* orthorhombic V3Mn (Cmmm): DFT (PBE) D_calc 6.818 g/cm³, average nearest-neighbor distance 2.462 angstrom, a-axis length 2.932 angstrom, lattice constant b 4.240 angstrom, length of lattice vector c 8.140 angstrom, average distance from the V site to the atoms in its nearest-neighbour shell 2.683 angstrom
* cubic zinc(II) oxide (ZnO) (F-43m): r2SCAN+D3(BJ) formation enthalpy -1.63 eV atom⁻¹ [experiment: ZnO (hexagonal, P63mc): formation enthalpy -348 kJ/mol (293 K)]
* tetragonal CdPbSe2 (P-4m2): HSE06@PBE theoretical E_gap 1.27 eV
* tetragonal CsCuSnN2 (P-4m2): PET-MAD-S 1.6 (machine-learned potential) (remark: without LO-TO splitting) highest optical phonon frequency at Γ 416 cm-1
* orthorhombic ordered Cd0.25Zn0.75S (Amm2): r2SCAN meta-GGA reciprocal of the direction-averaged inverse hole effective mass 0.413 m_0
* trigonal PbSiC2 (P3m1): HSE06@PBE theoretical lowest direct bandgap 1.544 eV
* monoclinic RbK5Cr2O7 (Pc): PBE+U maximum local spin moment 1.940 Bohr magnetons
* trigonal ordered GaSe0.75S0.25 (P3m1): PBE+rVV10L (remark: doubtful: it includes the strain energy of another functional's geometry) formation enthalpy -0.58 eV atom⁻¹
* ZrCuSi2 (P4/nmm), -3% biaxial strain in the (001) plane, other dimensions held: PET-MAD-S 1.6 (machine-learned potential) strain energy Es 29.27 meV atom⁻¹, half-trace of the in-plane stress tensor (compression negative) -10.99 GPa
* trigonal Ga2AsBi (P3m1), -1% uniaxial strain parallel to [1-100]: DFT (PBE) strain averaged over the two transverse directions 0.257 %
* WMo2VS8 (P3m1), +3% biaxial strain in the (0001) plane: DFT (PBE) N(E) within ~0.4 eV of EF 0.157 states/eV per atom, DOS spin polarization near EF -28.00 %, maximum local spin moment 0.698 Bohr magnetons
* GeSb2Se4, 2D sheet: HSE03 theoretical lowest direct bandgap 0.544 eV
* trigonal Cd3Mg3SSe5 (P3m1): HSEsol theoretical E_gap 1.93 eV
* L12 Cu3Ag (Pm-3m), +2% biaxial strain in the (001) plane, other dimensions held: EAM (force field) (remark: without LO-TO splitting) highest optical phonon frequency at Γ 215 cm-1
* orthorhombic Co5CuSn2 (Pmm2): DFT (PBE) (remark: doubtful: it includes the strain energy of another functional's geometry) formation enthalpy 0.12 eV atom⁻¹
* RbBaVO3 (Cmce): PBE+U maximum local spin moment 1.810 Bohr magnetons
* cubic ordered HgSe0.75S0.25 (P-43m), biaxially strained by +1.2% in the (001) plane: PET-MAD-S 1.6+D3(BJ) (machine-learned potential) strain energy Es 0.710 meV atom⁻¹, half-trace of the in-plane stress tensor (compression negative) 0.342 GPa
* zinc-blende VN (F-43m): DFT (PBE) (remark: doubtful) total energy with respect to the NaCl-type structure 118.3 meV atom⁻¹
* cubic Li4FeF7 (F-43m): r2SCAN meta-GGA maximum local spin moment 4.269 Bohr magnetons
* SrCaZr2O6 (P4/mmm): DFT-LDA me* 0.48 m_0
* monoclinic Sc2AlGa3N6 (P2/m): rSCAN theoretical E_gap 1.01 eV
* trigonal ordered Ge0.25Si0.75 (P3m1), biaxially strained by +2% in the (10-10) plane: DFT-LDA softest optical mode frequency at q = 0 (negative if unstable) 88.01 cm-1
* monoclinic magnesium zirconium trioxide (MgZrO3) (Cm), biaxially strained by -2.4% in the (001) plane: CHGNet 0.3.0 (machine-learned potential) strain energy Es 9.198 meV atom⁻¹, half-trace of the in-plane stress tensor (compression negative) -4.991 GPa
* CaZn2 (Imma), at 1 GPa: DFT (PBEsol) a-axis length 4.484 angstrom, lattice constant b 7.191 angstrom, length of lattice vector c 7.342 angstrom, D_calc 4.793 g/cm³, average nearest-neighbor distance 2.734 angstrom, distance from calcium to the closest atom in its first coordination shell 3.059 angstrom [experiment: CaZn2 (Imma): a = 4.591, b = 7.337, c = 7.667 Å (on the paper's own axes)]
* tetragonal LuPt2Si2 (I4/mmm): r2SCAN+D3(BJ)-ATM N(E) within ~0.2 eV of EF 0.518 states/eV per atom
* cubic CoGa (Pm-3m), in the unit cell of RuGa: DFT (PBE) theoretical E_gap 0.00 eV
* tetragonal ordered Ge0.5Si2.5N4 (I-4): rev-vdW-DF2 (remark: doubtful) reciprocal of the direction-averaged inverse hole effective mass 1.330 m_0
* monoclinic LiCoF4 (P21/c): PBEsol+U (remark: not the ground state) theoretical E_gap 2.14 eV
* trigonal Ga3AsSb2 (P3m1): SevenNet-0 (machine-learned potential) formation enthalpy -0.19 eV atom⁻¹
* α-NaS (P-62m), +1% biaxial strain in the (0001) plane: GLLB-SC theoretical lowest direct bandgap 2.975 eV
* wurtzite copper(I) hydride, biaxially strained by -2% in the (10-10) plane: CHGNet 0.3.0 (machine-learned potential) softest optical mode frequency at q = 0 (negative if unstable) 45.41 cm-1
* monoclinic Mg2CdIn2SiO8 (Cm), biaxially strained by -0.8% in the (001) plane: r2SCAN meta-GGA strain energy Es 1.207 meV atom⁻¹, half-trace of the in-plane stress tensor (compression negative) -1.864 GPa